First-principles data

Formula & Symmetry & System & Theory & Remark & Result & measured \\
\hline
CdGa2As2 & Cmmm & at 4 GPa & PBE+D3(BJ) & doubtful & mean density of states in a window of roughly ±0.2 eV centred on EF 0.386 states/eV per atom & - \\
sodium lutetium palladium oxide (NaLuPd6O8) & #200 & - & DFT-PBEsol & - & unit cell dimension a 5.704 Å; ρ 8.629 g/cm3; mean nearest-neighbor separation 2.077 Å & - \\
Li2TaNbO6 & C2 & - & AM05 & - & calculated direct band gap 3.787 eV & - \\
HfSi3O8 & #65 & - & DFT-PBEsol & - & me* 0.75 m_0 & - \\
ordered CuGa0.5In0.5Se2 & #82 & (001) biaxial strain, ε = +1.2% & PET-OMat-S (machine-learned potential) & - & cell volume per atom 24 Å³/atom & - \\
cubic strontium titanate & #221 & - & PET-OMat-S+D3(BJ) (machine-learned potential) & - & lowest optical-branch frequency at the BZ center (negative for an imaginary mode) -79.45 cm⁻¹ & - \\
intermetallic Li2CuBi & #225 & 4 GPa & PET-MAD-S 1.6 (machine-learned potential) & - & cell volume per atom 16 Å³/atom & - \\
ordered Sr0.5Ca0.5O & #62 & - & rigid-ion Morse (force field) & - & elastic Debye temperature θD 371.3 K & - \\
Ca2MgH4Sb2O10 & #2 & - & DFT-PBEsol & - & cell volume per atom 11 Å³/atom & - \\
TiWSn4 & Fdd2 & - & PET-MAD-S 1.6 (machine-learned potential) & - & Voigt–Reuss–Hill shear modulus 47.96 GPa; isotropic Young's modulus in the Voigt–Reuss–Hill (VRH) scheme 122.2 GPa; Poisson's ratio (Voigt–Reuss–Hill average) 0.274; polycrystalline P-wave velocity 4.087 km s⁻¹; polycrystalline transverse sound velocity 2.281 km s⁻¹; elastic Debye temperature θD 273.1 K & - \\
Os2P2NCl & #7 & -1.5% [010] uniaxial strain & SevenNet-l3i5 (machine-learned potential) & - & cell volume per atom 14 Å³/atom & - \\
hexagonal InGaO3 & P63/mmc & at 3 GPa & DFT-PBEsol & - & me* 0.20 m_0 & - \\
CaCu5-type ThNi5 & - & - & DFT-r2SCAN & - & magnetic moment 0.2 Bohr magnetons per atom & - \\
β-copper(II) selenide & - & +1.5% [001] uniaxial strain & PBE+D3(BJ) & - & mean density of states in a window of roughly ±0.4 eV centred on EF 0.346 states/eV per atom & - \\
Mn3S2Se & #119 & spin polarization neglected & DFT-PBE & - & mean density of states in a window of roughly ±0.4 eV centred on EF 1.113 states/eV per atom; energy difference ΔE with respect to the ferromagnetically initialised state 537.1 meV per Mn atom & - \\
intermetallic W2CoNi & #47 & (001) biaxial strain, ε = +0.75% & SevenNet-0 (machine-learned potential) & - & cell volume per atom 13 Å³/atom & - \\
Au2CdSiS4 & #121 & 4 GPa & PBE0@PBE & - & calculated bandgap energy 1.8 eV & - \\
Y2Se3 & Pnma & - & rev-vdW-DF2 & - & me* 0.42 m_0 & - \\
intermetallic La2MnAl8 & #123 & - & DFT-PBE & - & mean density of states in a window of roughly ±0.4 eV centred on EF 0.546 states/eV per atom; spin polarization near the Fermi level -30.81 %; maximum atom-resolved spin moment 1.819 Bohr magnetons & - \\
orthorhombic NbPO5 & Pnma & +2% uniaxial strain along [100], other dimensions held & DFT-PBEsol & - & energy difference ΔE with respect to the unstrained lattice 4.227 meV/atom; longitudinal stress in uniaxial tension (+) or compression (−) 5.056 GPa & - \\
Cs4BiTaF12 & P-3m1 & -2% uniaxial strain along [1-100] & DFT-PBE & - & energy difference ΔE with respect to the unstrained lattice 0.789 meV/atom; longitudinal stress in uniaxial tension (+) or compression (−) -0.390 GPa & - \\
intermetallic Ni5Pd3 & #139 & (001) biaxial strain, ε = -0.5% & MEAM (force field) & - & energy difference ΔE with respect to the unstrained lattice 0.409 meV/atom; mean in-plane stress σ∥ (positive = tensile) -1.045 GPa & - \\
MgO & Fm-3m & - & DFT-r2SCAN & - & cell volume per atom 9 Å³/atom & volume = 9.34 Å³/atom (diffraction) \\
cubic indium phosphide & #216 & - & GFN1-xTB (tight binding) & - & cell volume per atom 27 Å³/atom & volume = 25.41 Å³/atom (diffraction) \\
TaSiC2 & #156 & - & revPBE & doubtful: it includes the strain energy of another functional's geometry & enthalpy of formation -0.1 eV atom⁻¹ & - \\
chromium osmium oxide (CrOsO6) & #127 & (001) biaxial strain, ε = -1% & DFT-r2SCAN & - & out-of-plane strain ε⊥ for the (001) orientation 0.096 % & - \\
In2AlP2As & #156 & 2 GPa & PBE+D4 & - & calculated direct band gap 1.148 eV & - \\
zirconium tin sulfide (ZrSnS4) & #10 & - & r2SCAN+rVV10 & doubtful: it includes the strain energy of another functional's geometry & enthalpy of formation -1.2 eV atom⁻¹ & - \\
hafnium titanium tin sulfide (Hf4TiSnS12) & - & 2D form & DFT-PBEsol & - & unit cell dimension a 7.162 Å; lattice constant b 9.427 Å; mean nearest-neighbor separation 2.492 Å; thickness between the outermost atoms 2.952 Å & - \\
intermetallic Be5Pd & #216 & (110) biaxial strain, ε = -0.5% & DFT-PBE & - & cell volume per atom 9 Å³/atom & - \\
PdTeSe & #12 & +0.75% [010] uniaxial strain & DFT-PBE & - & mean density of states in a window of roughly ±0.2 eV centred on EF 0.459 states/eV per atom; energy difference ΔE with respect to the unstrained lattice 0.297 meV/atom; longitudinal stress in uniaxial tension (+) or compression (−) 0.562 GPa & - \\
ordered In0.5Al0.5P0.5Sb0.5 & #25 & (001) biaxial strain, ε = -1% & GW (G₀W₀@PBE) & - & calculated direct band gap 0.651 eV & - \\